Calculated properties

Cd2SnSiO6 [R3] by r2SCAN+D3(BJ) => heat of formation -1.9 eV/atom
CrFeHgZn [P4mm] by MS2 (remark: not the ground state) => computed E_gap 0.0 eV
InGa3AlSb5 [Imm2] by SevenNet-0 (machine-learned potential) => lowest q = 0 optical phonon frequency ν_opt (minus sign if imaginary) 34.91 1/cm
Na2PdC2 [P-3m1], -1% biaxial strain in the (0001) plane by GGA-PBEsol => CBM effective mass 0.21 m0
MnBiSbTe₄, 2D sheet by GGA-PBE => hole effective mass (harmonic mean over directions) 0.391 m0, maximum site-projected spin moment 4.084 μ_B
In3GaP4 [P3m1] by HSE06@PBE => computed E_gap 1.1 eV; vs experimental value: In0.75Ga0.25P (P63mc): band gap = 1.6 eV (nanostructure, 10 K, photoluminescence assigned to band-to-band emission)
NiCoPd [P3m1, trigonal] by SevenNet-0 (machine-learned potential) => second-order elastic constant C44 48.87 GPa, ν (Hill average) 0.367, vL (polycrystal) 5.353 km s⁻¹, aggregate shear-wave velocity VS 2.452 km s⁻¹, elastic Debye temperature θD 353.1 K
ordered W₀.₅Mo₀.₅N [P-3m1, trigonal], +1% (0001) biaxial strain by PET-OMat-S (machine-learned potential) => volume per atom 10 Å³ per atom
AuCuSn₂ [P3m1, trigonal], under uniaxial strain of -2% in the [0001] direction by r²SCAN => density of states within about 0.4 eV of the Fermi energy 0.314 states/eV per atom, tension-positive uniaxial stress -3.258 GPa
ScFeGe [P-62m, hexagonal], under uniaxial strain of +1.6% in the [0001] direction by GGA-PBE => mean transverse normal strain -0.482 %
cubic Laves phase ZrFe₂ by r²SCAN => computed E_gap 0.0 eV
ordered Ge₀.₂Sn₀.₈S₀.₄Te₀.₆ [I4mm, tetragonal], pressure: 1.5 GPa by WC => volume per atom 27 Å³ per atom
CuCo7O8 [R-3m], on the lattice of LiCo7O8 by GGA-PBE => maximum site-projected spin moment 2.373 μ_B
TaC (tantalum(IV) carbide) [P-62m, hexagonal] by LDA => a 5.214 Å, length of lattice vector c 2.974 Å, mass density 13.72 g/cm³, average nearest-neighbor distance 2.141 Å, minimum Ta–neighbor distance d_min 2.126 Å; vs experimental value: TaC (NaCl type, Fm-3m): density = 14.5 g/cm³ (X-ray density)
ordered Sn₁.₅Ge₀.₅SiN₄ [Pm, monoclinic], -0.75% (001) biaxial strain by GGA-PBE => a 8.223 Å, length of lattice vector b 3.179 Å, length of lattice vector c 8.375 Å, mass density 5.126 g/cm³, average nearest-neighbor distance 1.843 Å, shortest Sn–neighbor distance in the first coordination shell 1.995 Å
GeC2O6 [C222] by r²SCAN (remark: doubtful) => hole effective mass (harmonic mean over directions) 2.411 m0
InGaZnO₄ (indium gallium zinc oxide) [R3m, rhombohedral], under uniaxial strain of -3% in the [0001] direction by LDA => a 3.312 Å, length of lattice vector c 24.72 Å, mass density 6.658 g/cm³, average nearest-neighbor distance 1.947 Å, shortest In–neighbor distance in the first coordination shell 2.158 Å, longest In–X distance (X = first-shell neighbor) 2.172 Å; vs experimental value: InGaZnO4 (amorphous): density = 5.9 g/cm³ (film, X-ray reflectivity)
ordered Ba₀.₅Sr₀.₅TiO₃ [P4/mmm, tetragonal] by GGA-PBE => CBM effective mass 0.59 m0
Ba₂ScNbO₆ [Pmm2, orthorhombic], +2.4% (010) biaxial strain by GGA-PBEsol => out-of-plane strain ε⊥ for the (010) orientation -1.516 %
LiAuClI [Pmm2, orthorhombic] by GGA-PBEsol => computed E_gap 1.2 eV
cubic PbTiO3 [Pm-3m] by vdW-DF-cx => computed E_gap 1.7 eV
ZrO2 [P42/nmc], -2.25% uniaxial strain along [110], other dimensions held by GGA-PBEsol (remark: without LO-TO splitting) => highest phonon wavenumber at q = 0 (without LO–TO splitting) 663 1/cm; vs experimental value: unstrained ZrO2 (tetragonal, P42/nmc): highest zone-centre phonon = 648 cm⁻¹ (powder, Raman spectroscopy)
cristobalite-type BAsO4 [I-4], -1.5% biaxial strain in the (001) plane by GGA-PBEsol => strain energy 1.208 meV atom⁻¹, mean in-plane stress σ∥ (positive = tensile) -0.952 GPa
rutile (titanium(IV) oxide) by LDA => total (electronic + ionic) dielectric constant 178; vs experimental value: static permittivity = 90 (rutile, microwave substrate)